First-principles data

rhombohedral Cs₂NaGaCl₆ (R3̄m, no. 166) by DFT-PBE → volume 30.0 Å³ per atom
Ga2SbP (P-4m2) by DFT-r2SCAN → volume 24.3 Å³ per atom
In3GaAs4 (P3m1) by DFT-PBE → volume 28.2 Å³ per atom
tetragonal NbAs (I4₁md, no. 109) by DFT-PBE → volume 17.8 Å³ per atom; vs measured: volume 17.39 Å³/atom (diffraction)
CuPt-ordered InGaSb2 (R3m) by MACE-MPA-0 (machine-learned potential) → volume 33.0 Å³ per atom
hexagonal Pt₆SiGe₂ (P6̄, no. 174) by DFT-PBEsol → volume 14.9 Å³ per atom
trigonal BaMg₂Sb₂ (P3̄m1, no. 164) by DFT-PBE → volume 33.1 Å³ per atom; vs measured: volume 31.92 Å³/atom (diffraction)
Ni3Sn2Sb2 (C2/m) by DFT-PBEsol → volume 17.8 Å³ per atom
tetragonal TiO₂ (P4₂/nmc, no. 137) by optB88-vdW → volume 10.0 Å³ per atom; vs measured: TiO2 (P42/mnm): volume 10.38 Å³/atom (diffraction)
CuAu-I-type NiMn by MACE-MPA-0 (machine-learned potential) → volume 12.6 Å³ per atom; vs measured: volume 11.89 Å³/atom (diffraction)
Hg4TeS3 (P-43m) by PBEsol+D3(BJ) → volume 26.6 Å³ per atom
WMo3 (R-3m) by EAM (force field) → volume 15.8 Å³ per atom